DFT results

According to DFT (PBEsol), cubic CoSe2 (space group Pa-3) (+2% uniaxial strain along [111]) has a volume of 16 Å³/atom. As measured, unstrained CoSe2 (Pa-3) has a volume of 16.76 Å³/atom (diffraction). According to LDA+U, HfVO₄ (space group P4̄m2) has a volume of 10 Å³/atom.